Computed values

Calculations on SnMoCl₄ in P2/m, #10 with rev-vdW-DF2 yield a computed E_g of 0.0 eV.

Calculations on nickel ditelluride in P3̄m1, #164 (cell parameters taken from PtTe₂) with rev-vdW-DF2 yield an average nearest-neighbor distance of 2.667 Å and an average nearest-neighbor distance at the 6-coordinate Ni site of 2.667 Å.

Calculations on beta-germanium nitride with PBEsol (remark: doubtful) yield a formation energy of -0.2 eV/atom. Measurements on Ge3N4 (phase not stated) find a formation enthalpy of -61.9 kJ/mol (298 K).

Calculations on beta-MgPd₃ with PBE yield a volume per atom of 16 Å³/atom.

With WC, we obtain for Zn₂GaAl₃O₈ in R3̄m, #166 (remark: doubtful: it includes the strain energy of another functional's geometry) a formation energy of -2.5 eV/atom.

With PBEsol, we obtain for Sc4InN5 in C2/m a density ρ of 5.299 g/cm3, an average nearest-neighbor distance of 2.208 Å, a unit-cell parameter a of 10.54 Å, a lattice parameter b of 3.194 Å, a lattice parameter c of 7.790 Å and a β (conventional cell) of 119.3 degrees.

With PBE, we obtain for ErMn6Ge6 in P6/mmm a volume per atom of 14 Å³/atom.

Calculations on antiperovskite Fe3RhN in Pm-3m (-0.5% biaxial strain in the (001) plane) with PBE (remark: doubtful) yield a density of states within about 0.2 eV of the Fermi energy of 0.802 states/eV per atom and a spin polarization ratio near the Fermi energy of -50.28 %.

Calculations on ScGe₂GaTe₅ in P3m1, #156 with rev-vdW-DF2 yield a density of states within about 0.2 eV of the Fermi energy of 0.411 states/eV per atom.

Calculations on anti-CdI2-type tantalum hemicarbide ((0001) in-plane biaxial strain of -2%) with PBEsol yield a density of states within about 0.2 eV of the Fermi energy of 0.221 states/eV per atom, an energy difference ΔE with respect to the unstrained lattice of 21.11 meV atom⁻¹ and an average of the two in-plane principal stresses (tension taken as positive) of -12.32 GPa.

Calculations on Ta2VC3 in I4/mmm (+1.5% biaxial strain in the (001) plane, other dimensions held) with r2SCAN yield an average nearest-neighbor distance of 2.147 Å, a min. C–1NN distance of 2.115 Å and a largest C–ligand distance in the first coordination shell of 2.319 Å.

Calculations on TmCoP₂ in P4/nmm, #129 with PBE yield a formation energy of -1.0 eV/atom.

Calculations on Pb₄C₃Ge in P4̄m2, #115 ((001) in-plane biaxial strain of +1.5%) with r2SCAN (remark: doubtful) yield a density of states within about 0.2 eV of the Fermi energy of 0.178 states/eV per atom.

With PBE, we obtain for NiAs-type manganese selenide ((0001) in-plane biaxial strain of +2%) a maximum atom-resolved spin moment of 3.975 Bohr magnetons, an energy difference ΔE with respect to the unstrained lattice of 4.394 meV atom⁻¹ and an average of the two in-plane principal stresses (tension taken as positive) of 2.119 GPa.

With PBEsol, we obtain for tantalum pentoxide in Pmmn, #59 ((001) in-plane biaxial strain of +2.25%) a volume per atom of 14 Å³/atom. Experiment gives unstrained Ta2O5 (Pmmm) a volume of 12.73 Å³/atom (diffraction).

With PBEsol, we obtain for Be₁₂Mn in I4/mmm, #139 (cell parameters taken from Be₁₂Ti) a magnetic moment of 0.1 μB/atom.

With r2SCAN, we obtain for zinc-blende hafnium carbide a density ρ of 9.996 g/cm3, an average nearest-neighbor distance of 2.174 Å, a unit-cell parameter a of 5.021 Å and an average nearest-neighbor distance at the 4-coordinate Hf site of 2.174 Å. When HfC (Fm-3m) is measured, the density is 12.6 g/cm³ (298 K).

Calculations on CaSrHf₂O₆ in P4/mmm, #123 with PBEsol yield a volume per atom of 14 Å³/atom.

With rev-vdW-DF2, we obtain for ruthenium tetroxide in C2/c, #15 (+0.8% uniaxial strain parallel to [001]) an energy difference ΔE with respect to the unstrained lattice of -0.035 meV atom⁻¹ and a uniaxial tensile stress (negative in compression) of 0.149 GPa.

Calculations on ordered CdS₀.₇₅Se₀.₂₅ in Pm, #6 with r2SCAN yield a formation energy of -0.8 eV/atom.

Calculations on RuGe in Pm3̄m, #221 (+2.4% uniaxial strain parallel to [001]) with PBEsol (remark: without LO-TO splitting) yield a top zone-centre optical mode of 164 1/cm.

With PBEsol, we obtain for Hf₃WO₈ in Amm2, #38 a volume per atom of 11 Å³/atom.

With PBE, we obtain for ordered Sn₀.₅Si₀.₅Se₂ in C2, #5 a computed smallest direct gap of 0.904 eV.

With PET-OMat-S (machine-learned potential), we obtain for Cd2SSe in C2/m (+1.5% biaxial strain in the (100) plane, other dimensions held) an energy difference ΔE with respect to the unstrained lattice of 3.247 meV atom⁻¹ and an average of the two in-plane principal stresses (tension taken as positive) of 1.494 GPa.

With PBEsol, we obtain for Li₄MnCo₃O₈ in R3̄m, #166 a maximum atom-resolved spin moment of 2.294 Bohr magnetons.

Calculations on ScTaV2Re2 in Imm2 with PBEsol yield a unit-cell parameter a of 5.086 Å, a lattice parameter b of 5.149 Å, a lattice parameter c of 7.206 Å, a density ρ of 12.32 g/cm3, an average nearest-neighbor distance of 2.690 Å and a min. Re–1NN distance of 2.552 Å.

With LDA, we obtain for a 2D sheet of vanadium diselenide a magnetic moment of 0.0 μB/atom.

Calculations on ordered NiS₀.₅Se₀.₅ in P6̄m2, #187 with PBE yield a lowest Γ-point phonon frequency excluding acoustic modes (imaginary reported as negative) of 95.67 1/cm.

With WC, we obtain for hexagonal Gd2O3 in P-3m1 a maximum atom-resolved spin moment of 7.003 Bohr magnetons.

With MACE-MPA-0 (machine-learned potential), we obtain for PbHgTe₂ in R3̄m, #166 a C11 of 43.92 GPa, a C12 of 44.63 GPa, a C13 of 32.18 GPa, a C33 of 55.76 GPa and a C44 of -4.98 GPa.

Calculations on Pb2HfNbO6 in P4/mmm (+1% uniaxial strain along [001]) with PBE (remark: doubtful: it includes the strain energy of another functional's geometry) yield an energy difference ΔE with respect to the unstrained lattice of -1.764 meV atom⁻¹.

Calculations on BaPd₂P₂ in P4/mmm, #123 with PBEsol yield a formation energy of -0.9 eV/atom.